r2SCAN+D3(BJ)-ATM predicts that orthorhombic Cu3W (No. 25) has a volume of 12.7 Å³/atom.
DFT (PBEsol) predicts that beta-Ge3N4 (P63/m) (+1.2% shear strain between [1-100] and [11-20]) has a static dielectric constant of 10.2. In experiments on Ge3N4 (phase not stated), the static permittivity is 6.5 (film).
BEEF-vdW gives triclinic Hf2Se4I3Br (No. 1) a hole mass (harmonic mean over directions) of 2.370 m_e and an energy of mixing from HfSe2I2 and HfSe2Br2 in the C2/m structure of 4.487 meV/atom.
DFT (r2SCAN) predicts that monoclinic Ti2In2O7 (No. 12) has a mean distance from In to its 6 nearest neighbours of 2.181 Å.
PET-MAD-S 1.6+D3(BJ) (machine-learned potential) predicts that rocksalt CdS (uniaxial [110] strain of +1%) has a volume of 19.9 Å³/atom. When unstrained CdS (F-43m) is measured, the volume is 24.81 Å³/atom (diffraction).
hybrid DFT (HSE06) predicts that cubic CuNiTe (No. 216) (under 20 GPa pressure) has a volume of 14.5 Å³/atom.
rev-vdW-DF2 predicts that orthorhombic AlTiMg2 (No. 22) (remark: doubtful: it relaxed to a cell whose proportions differ from the given one's by over 8%) has a net magnetic moment of 0.03 μB/atom.
DFT (r2SCAN) gives spinel Mg2GeO4 a lattice constant a of 8.242 Å, a density of 4.395 g/cm³, a mean distance to the nearest neighbour of 1.864 Å, a shortest distance from Mg to its first shell of neighbours of 2.060 Å and a longest distance from Mg to its first shell of neighbours of 2.060 Å. Experimentally, it has a = 8.255 Å (spinel, high-pressure phase) and a density of 4.389 g/cm³ (spinel, single crystal, 298 K).